Co(OH)F (Pmn2_1)
functional: r²SCAN+rVV10
largest atomic moment: 2.54 μB
magnetisation: 0.00 T
lead of parallel spins over the best other order: -39 meV per magnetic atom

FeTiF8 (Cmmm)
functional: r²SCAN+U+rVV10
largest atomic moment: 3.18 μB
magnetisation: 0.00 T
lead of parallel spins over the best other order: -111 meV per magnetic atom

HoCrWO6 (Pna2_1)
functional: r²SCAN+U
remark: 4f moments left out
largest atomic moment: 2.38 μB
magnetisation: 0.00 T
lead of parallel spins over the best other order: -3 meV per magnetic atom
measured: ordered moment 8.7 μB (polar orthorhombic, ordered Cr/W, for Ho, 2 K, neutron powder diffraction)

CsBiFe2O5 (P2/c)
functional: PBE+U
largest atomic moment: 3.57 μB
magnetisation: 0.00 T
lead of parallel spins over the best other order: -308 meV per magnetic atom

CaCo5 (P6/mmm)
functional: r²SCAN
largest atomic moment: 1.99 μB
magnetisation: 1.22 T
size of the spin polarisation at Fermi level: 73 %
lead of parallel spins over the best other order: 148 meV per magnetic atom

Gd3In (Pm-3m)
functional: GGA-PBE
largest atomic moment: 7.38 μB
magnetisation: 2.26 T
size of the spin polarisation at Fermi level: 27 %
lead of parallel spins over the best other order: 19 meV per magnetic atom

TaCrFe4Ge2 (R-3m)
functional: GGA-PBE
largest atomic moment: 1.95 μB
magnetisation: 0.36 T
size of the spin polarisation at Fermi level: 100 %
lead of parallel spins over the best other order: 58 meV per magnetic atom

MnNiRuSb (F-43m)
functional: r²SCAN
largest atomic moment: 3.86 μB
magnetisation: 1.04 T
size of the spin polarisation at Fermi level: 50 %
lead of parallel spins over the best other order: 6 meV per magnetic atom

ThMn (P2_1/m)
functional: r²SCAN
largest atomic moment: 3.68 μB
magnetisation: 0.00 T
size of the spin polarisation at Fermi level: 0.0 %
lead of parallel spins over the best other order: -6 meV per magnetic atom

Gd2Ge2WSiO12 (C2)
functional: PBE+U
remark: the magnetic order is undecided
largest atomic moment: 6.80 μB
magnetisation: 0.75 T
lead of parallel spins over the best other order: 0.0 meV per magnetic atom

V2InN (P6_3/mmc)
functional: r²SCAN
largest atomic moment: 1.08 μB
magnetisation: 0.00 T
size of the spin polarisation at Fermi level: 0.0 %
lead of parallel spins over the best other order: -68 meV per magnetic atom

Ba4Mn3O10 (Cmce)
functional: r²SCAN+U
largest atomic moment: 2.55 μB
magnetisation: 0.00 T
lead of parallel spins over the best other order: -20 meV per magnetic atom
measured: ordered moment 2.23 μB (orthorhombic, zigzag chains of face-sharing trimers, powder, for Mn, neutron diffraction)

Na4Fe7O12 (C2)
functional: r²SCAN+U
largest atomic moment: 3.98 μB
magnetisation: 1.22 T
lead of parallel spins over the best other order: -22 meV per magnetic atom

Ca4Co3H12 (Im-3m)
functional: r²SCAN
largest atomic moment: 1.25 μB
magnetisation: 0.07 T
size of the spin polarisation at Fermi level: 100 %
lead of parallel spins over the best other order: -158 meV per magnetic atom

Cu(OH)F (P2_1/c)
functional: r²SCAN
largest atomic moment: 0.70 μB
magnetisation: 0.00 T
lead of parallel spins over the best other order: -15 meV per magnetic atom

KNi2F6 (P4/mmm)
functional: r²SCAN+U
largest atomic moment: 1.49 μB
magnetisation: 0.30 T
size of the spin polarisation at Fermi level: 100 %
lead of parallel spins over the best other order: 51 meV per magnetic atom

ZrBe2 (Fd-3m)
functional: r²SCAN
largest atomic moment: 0.57 μB
magnetisation: 0.31 T
size of the spin polarisation at Fermi level: 7 %
lead of parallel spins over the best other order: 15.3 meV per magnetic atom

Y8Fe2As9 (C2/m)
functional: r²SCAN
largest atomic moment: 2.97 μB
magnetisation: 0.00 T
size of the spin polarisation at Fermi level: 0.0 %
lead of parallel spins over the best other order: -54 meV per magnetic atom

Sc2Fe4Co7 (R-3m)
functional: GGA-PBE
largest atomic moment: 2.79 μB
magnetisation: 1.38 T
size of the spin polarisation at Fermi level: 68 %
lead of parallel spins over the best other order: 97 meV per magnetic atom

LiCrPO4 (Pnma)
functional: r²SCAN+U
largest atomic moment: 3.13 μB
magnetisation: 0.00 T
lead of parallel spins over the best other order: -5 meV per magnetic atom

CeIrGa (P4/nmm)
functional: r²SCAN
largest atomic moment: 0.97 μB
magnetisation: 0.23 T
size of the spin polarisation at Fermi level: 18 %
lead of parallel spins over the best other order: 0.0 meV per magnetic atom

Eu3Ga2 (C2/c)
functional: r²SCAN
largest atomic moment: 6.95 μB
magnetisation: 1.78 T
size of the spin polarisation at Fermi level: 30 %
lead of parallel spins over the best other order: 1 meV per magnetic atom

WMoI2Br4 (Pmma)
functional: r²SCAN+U
largest atomic moment: 2.29 μB
magnetisation: 0.00 T
lead of parallel spins over the best other order: -130 meV per magnetic atom

Sc3Co2CuC3 (Cccm)
functional: r²SCAN
largest atomic moment: 1.28 μB
magnetisation: 0.00 T
size of the spin polarisation at Fermi level: 0.0 %
lead of parallel spins over the best other order: -95 meV per magnetic atom

BaMnSnP2 (Cmcm)
functional: r²SCAN
largest atomic moment: 3.74 μB
magnetisation: 0.00 T
size of the spin polarisation at Fermi level: 0.0 %
lead of parallel spins over the best other order: -480 meV per magnetic atom

CaMn(SeO3)2 (Pc)
functional: r²SCAN+U
largest atomic moment: 4.28 μB
magnetisation: 0.00 T
lead of parallel spins over the best other order: -8 meV per magnetic atom

VMnIrGa (Imm2)
functional: r²SCAN
largest atomic moment: 3.28 μB
magnetisation: 0.00 T
size of the spin polarisation at Fermi level: 0.0 %
lead of parallel spins over the best other order: -80 meV per magnetic atom

VReBr3Cl3 (P3)
functional: r²SCAN+U
largest atomic moment: 2.44 μB
magnetisation: 0.00 T
lead of parallel spins over the best other order: -25 meV per magnetic atom

CsMnFeTe3 (C2221)
functional: r²SCAN+rVV10
largest atomic moment: 4.32 μB
magnetisation: 0.00 T
lead of parallel spins over the best other order: -236 meV per magnetic atom

NaCrBrCl2 (Cc)
functional: r²SCAN+rVV10
largest atomic moment: 3.53 μB
magnetisation: 0.41 T
size of the spin polarisation at Fermi level: 100 %
lead of parallel spins over the best other order: 30 meV per magnetic atom

MnV2O7 (P2_1/c)
functional: r²SCAN+U
largest atomic moment: 2.49 μB
magnetisation: 0.00 T
lead of parallel spins over the best other order: -5 meV per magnetic atom

Mn4AsBr5 (I-4)
functional: r²SCAN+U+rVV10
largest atomic moment: 4.42 μB
magnetisation: 0.00 T
lead of parallel spins over the best other order: -27 meV per magnetic atom